revTPSS run on Hf4Co7Si6 (space group Im-3m, #229), Co-site Al (6-fold site), substitution level 1/14 (remark: doubtful: it includes the strain energy of another functional's geometry) finished: energy of substitution = 2.18 eV
DFT (r2SCAN) run on CdHg2ZnTe4 (space group P-4m2, #115), Cd-site In, substitution level 1/4 finished: lattice parameter a = 4.567 Å, lattice parameter c = 13.03 Å, average distance from the dopant site to its 4 nearest neighbors = 2.854 Å, relative change in volume per atom = 1.195 %
WC run on rhombohedral perovskite potassium niobium oxide, Nb-site Mn, substitution level 1/7 (remark: doubtful) finished: total spin magnetic moment of the cell = 3.924 Bohr magnetons
MACE-MPA-0+D3(BJ) (machine-learned potential) run on Be2Nd2SiO7 (space group P-421m, #113) finished: volume = 11.3 Å3/atom [measured: volume 11.31 Å³/atom (diffraction)]
DFT (LDA) run on Cu2Al, (001) film, about 11 Å thick, with Sn for the outermost Al finished: calculated bandgap = 0.00 eV
DFT-PBEsol run on (11-20)-oriented BaIrGaO6 surface (space group P312, #149), slab thickness = 10.4 Å finished: E_vac − E_VBM = 5.65 eV
PBEsol+DMFT run on Cr4AgZnS8 (space group I-4m2) finished: highest long-lived on-site d-electron moment in the paramagnetic (PM) phase = 2.981 Bohr magnetons, highest instantaneous on-site magnetic moment of the d electrons = 3.232 Bohr magnetons
BEEF-vdW run on In8PAs6Sb (space group Pmm2, #25), neutral interstitial F atom, 32-atom supercell, elemental reference states (remark: doubtful: it includes the strain energy of another functional's geometry) finished: formation enthalpy = -2.18 eV
DFT (r2SCAN) run on 1T-HfS2 (space group P-3m1), Cu substituting for Hf, 1 in 9 (remark: doubtful: it includes the strain energy of another functional's geometry) finished: energy of substitution = 7.13 eV
DFT (r2SCAN) run on Zr6IrSb2 (space group P-62m) finished: lattice parameter a = 7.865 Å, lattice parameter c = 3.675 Å
DFT (r2SCAN) run on silicon carbide (space group P3m1, #156), Si-site Nb (site 3 of 5), substitution level 1/35 finished: total spin magnetic moment of the cell = 1 Bohr magnetons, highest spin moment of any atom = 0.430 Bohr magnetons
DFT (r2SCAN) run on La2Pt8Cu2AlGa3 (space group Pm, #6) finished: mass density = 13.11 g/cc, avg. NN distance r_NN = 2.624 Å, lattice parameter a = 7.338 Å, cell parameter along the b axis = 4.257 Å, lattice parameter c = 9.244 Å, conventional unit-cell parameter β = 105.1 degrees
rev-vdW-DF2 run on (11-20)-oriented LiSnBr3 surface (space group R3c, #161), slab thickness = 7.2 Å (remark: doubtful: it includes the strain energy of another functional's geometry) finished: surface energy σ = 0.26 J/m^2
DFT-PBEsol run on Mg2PtPd3 (space group Cmmm, #65) finished: Θ_D (elastic) = 308.6 K
DFT (r2SCAN) run on MgTeMoO6, Mo-site vanadium in a sheet, substitution level 1/4 finished: total spin magnetic moment of the cell = 1 Bohr magnetons, highest spin moment of any atom = 0.271 Bohr magnetons
HISS run on CaTiGeO5 (space group C2/c, #15), O-site Cl (next to 1 Ge), substitution level 1/20 (remark: doubtful) finished: calculated maximum bandgap in the neighbourhood of the Fermi energy = 2.947 eV